r2SCAN predicts that NbWCo4 in P-6m2 (remark: doubtful: a missing or small moment may come from starting with too little spin, or none) has a formation enthalpy of 0.1 eV/atom. PBE predicts that Ba4Se3O in Pm-3m has a single-crystal elastic constant C44 of 17.83 GPa, a Poisson's ratio ν_H in the Hill approximation of 0.252, a longitudinal wave velocity of the polycrystalline aggregate of 3.777 km/s, a polycrystalline transverse sound velocity of 2.176 km/s and a Debye characteristic temperature from elastic data of 222.2 K. PBEsol+U predicts that a 2D slab of NiIBr has a magnetization M of 0.7 μB/atom. PBE+D3(BJ) gives Hf2P3I3 in Pm (-0.8% biaxial strain in the (001) plane) a longest Hf bond length in the first coordination shell of 2.554 Å and a strain component in the direction normal to (001) of 0.623 %. r²SCAN+D3(BJ) predicts that Cd2SnSiO6 in R3 has a cell volume per atom of 12 Å³ per atom. GFN1-xTB (tight binding) gives InAs (under biaxial strain of +2% in the (001) plane) a cell volume per atom of 28 Å³ per atom. Experiment gives unstrained InAs (F-43m) a volume of 27.79 Å³/atom (diffraction). PBE gives ScFeGe in P-62m (-1.6% strain applied along the [0001] axis) a unit-cell edge length a of 6.514 Å, a lattice parameter c of 3.902 Å, a calculated density of 6.026 g/cm3, an average distance from each atom to its closest neighbor of 2.577 Å, a shortest Fe–X distance (X in the first shell) of 2.459 Å and a longest Fe bond length in the first coordination shell of 2.592 Å. As measured, unstrained ScFeGe (P-62m) has a = 6.547 Å. PBE predicts that bcc Fe in Im-3m (+2% biaxial strain in the (001) plane) has an average DOS within approximately ±0.2 eV of the Fermi level of 1.003 states/eV per atom, an average v_F of 3.681 10⁵ m/s, a spin polarization ratio near the Fermi energy of 35.51 %, a maximum site-projected spin moment of 2.323 μB, an energy difference ΔE with respect to the unstrained lattice of 7.462 meV/atom and an average in-plane normal stress (+ tensile, − compressive) of 4.813 GPa. In experiments on unstrained Fe (bcc, Im-3m), the ordered moment is 2.2 μB (for Fe, 0 K, neutron diffraction). PBEsol gives TiCoNiSi2 in I-4m2 a cell volume per atom of 13 Å³ per atom. HSE03 gives KSc2CuO4 in C2/m (under 8 GPa pressure) a computed minimum direct band gap of 4.102 eV. PBEsol predicts that Fe4Co3Ni in Cmmm (+1.5% shear deformation between [100] and [010]) has an average DOS within approximately ±0.2 eV of the Fermi level of 1.019 states/eV per atom, a spin polarization ratio near the Fermi energy of -72.28 %, a maximum site-projected spin moment of 2.684 μB, an energy difference ΔE with respect to the unstrained lattice of 0.994 meV/atom and a τ_shear of 1.943 GPa. PBEsol predicts that Ga3AlN4 in P3m1 has a lowest zone-centre optic mode frequency (negative when imaginary) of 107.2 cm⁻¹. HSE06 predicts that a sheet of BN has an electron affinity (EA) of 0.9 eV. PBEsol gives K2NaCl3 in P-3m1 (ordered P3m1 structure with 17% unlike-atom pairs) a computed E_g of 4.7 eV. HSE06 gives Nb2O5 in Pmmn a computed minimum direct band gap of 4.400 eV. Experiment gives Nb2O5 (orthorhombic T-phase, Pbam) a band gap of 3.42 eV (powder, UV-vis spectroscopy). PBEsol gives TiAl3O6 in R3 (using the YAl3O6 cell parameters) a magnetization M of 0.1 μB/atom.